We ran r²SCAN on ReTcAlB2 (rhenium technetium aluminum boride) in Cmcm, no. 63 and found that its V/N is 10.5 Å3/atom.

We ran r²SCAN on CdIn2GeN4 in Pmn2_1, no. 31 and found that its V/N is 14.3 Å3/atom.

When TaBeB in P-6m2 is calculated with r²SCAN, the V/N is 9.9 Å3/atom.

We ran r²SCAN on Ta9Co8CuGa2Ge7 in I-4m2 and found that its V/N is 15.3 Å3/atom.

When Cs2MgTe2 (cesium magnesium telluride) in Cmc2_1, no. 36 is calculated with r2SCAN+rVV10, the V/N is 43.8 Å3/atom.

When Ba2ReO5 (barium rhenium oxide) in Pnma, no. 62 is calculated with r²SCAN, the V/N is 15.2 Å3/atom. Experimentally, it has a volume of 15.08 Å³/atom (diffraction).

We ran r²SCAN on MoOsB4 (molybdenum osmium boride) in P-6m2, no. 187 and found that its V/N is 9.2 Å3/atom.

We ran r²SCAN on RuOs2Al2Ge3 in P-4n2 and found that its V/N is 14.8 Å3/atom.

We ran r²SCAN on TbAlB4 (terbium aluminum boride) in Pbam, no. 55 and found that its V/N is 10.2 Å3/atom.

When BeB2CN4 in I-42m, no. 121 is calculated with r²SCAN, the V/N is 6.0 Å3/atom.

When intermetallic CoPt2 in Cmcm, no. 63 is calculated with r²SCAN, the V/N is 14.1 Å3/atom.

When Bi3Fe2GaO9 (bismuth iron gallium oxide) in Cc, no. 9 is calculated with r2SCAN+U, the V/N is 12.4 Å3/atom.

We ran HSE06 on LiGaSn2N4 (lithium gallium tin nitride) in I-42m, no. 121 and found that its V/N is 13.1 Å3/atom.

When Ca4Pb3Ti3Ta5O24F3 in P1 is calculated with r²SCAN, the V/N is 13.4 Å3/atom.

We ran r²SCAN on LiMo2N3 (lithium molybdenum nitride) in P6_3/mcm, no. 193 and found that its V/N is 9.4 Å3/atom.

When HfSnS3 (hafnium tin sulfide) in P2_1/c, no. 14 is calculated with r²SCAN, the V/N is 23.4 Å3/atom. As measured, HfSnS3 (Pnma) has a volume of 23.42 Å³/atom (diffraction).

We ran r²SCAN on LiTiCoSi in F-43m and found that its V/N is 11.6 Å3/atom.

When inverse spinel NiGa2O4 in Imma, no. 74 is calculated with r2SCAN+U+rVV10, the V/N is 10.0 Å3/atom.

We ran r²SCAN on Ca3IrN3 (calcium iridium nitride) in Cmcm, no. 63 and found that its V/N is 15.5 Å3/atom.

We ran r2SCAN+rVV10 on Al2(CN2)3 in R-3c and found that its V/N is 10.5 Å3/atom.

When Sc2Tc3Si (scandium technetium silicide) in R-3m, no. 166 is calculated with r²SCAN, the V/N is 16.3 Å3/atom.

When LaDyTi2O5S2 in Cmmm, no. 65 is calculated with r²SCAN, the V/N is 15.5 Å3/atom.

We ran r2SCAN+rVV10 on stannite Cu2ZnSiTe4 in I-42m, no. 121 and found that its V/N is 26.2 Å3/atom.

We ran PBE0 on PbZrO3 in Pbam and found that its V/N is 14.3 Å3/atom. Experiment gives it a volume of 14.25 Å³/atom (300 K, diffraction).